Calculated properties

Calculations on silicon dioxide in Cc (at a pressure of 2 GPa) with PBE+D3(BJ) yield an electron effective mass m* of 0.53 m0. Experiment gives SiO2 (amorphous) an electron mass of 0.5 m_e (film, tunnelling effective mass, thermally grown thin oxide, Fowler-Nordheim tunnelling).
Calculations on ScIn4GaN6 in C2/m (-2.4% biaxial strain in the (001) plane) with GGA-PBEsol yield an electron effective mass m* of 0.12 m0.
Calculations on hexagonal zinc(II) sulfide with PW91 yield an electron effective mass m* of 0.18 m0. Experiment gives ZnS (P63mc) an electron mass of 0.28 m_e (experimental value quoted from Madelung's 1992 compilation).
With DFT-LDA, we obtain for the lithium tantalum niobium oxide Li2TaNbO6 in C2 (+2% (100) biaxial strain) (remark: doubtful) an electron effective mass m* of 2.96 m0.
Calculations on Li2HgSiTe4 in I-42m with GGA-PBEsol (remark: doubtful) yield an electron effective mass m* of 0.12 m0.
With GGA-PBEsol, we obtain for the barium scandium tantalum oxide Ba2ScTaO6 in P4/mmm (remark: doubtful) an electron effective mass m* of 0.43 m0.
Calculations on Ga3PAs2 in Cc (+2.25% (010) biaxial strain) with GGA-PBEsol yield an electron effective mass m* of 0.04 m0.
With PBE+D3(BJ), we obtain for silver aluminum disulfide in P3m1 (uniaxial strain ∥ [1-100]: +1%) an electron effective mass m* of 0.20 m0.
Calculations on In8P3As5 in Pm (Pm ordering, 46% unlike pairs) with r²SCAN yield an electron effective mass m* of 0.03 m0.
Calculations on monoclinic LiYO2 in P21/c (-1.2% (001) biaxial strain) with GLLB-SC yield an electron effective mass m* of 0.54 m0.
Calculations on SrTiO3 in P63/mmc (+2.4% biaxial strain in the (0001) plane) with GGA-PBE yield an electron effective mass m* of 0.63 m0. Measurements on SrTiO3 (Pm-3m) find an electron mass of 1.5 mₑ (a cyclotron mass, at a low temperature, by quantum oscillations, on electron-doped single crystals).
Calculations on the scandium indium nitride Sc3In2N5 in C2/m with r²SCAN yield an electron effective mass m* of 0.58 m0.
Calculations on the rubidium tin sulfide Rb4SnS4 in P-43m with GGA-PBEsol yield an electron effective mass m* of 0.42 m0.
With GGA-PBEsol, we obtain for PbAl2HfO6 in R32 an electron effective mass m* of 0.87 m0.
Calculations on Ga2AlAs3 in P63mc with optB88-vdW yield an electron effective mass m* of 0.03 m0.
With vdW-DF, we obtain for PbF2 in Fm-3m (+2.4% biaxial strain in the (001) plane, other dimensions held) an electron effective mass m* of 0.67 m0.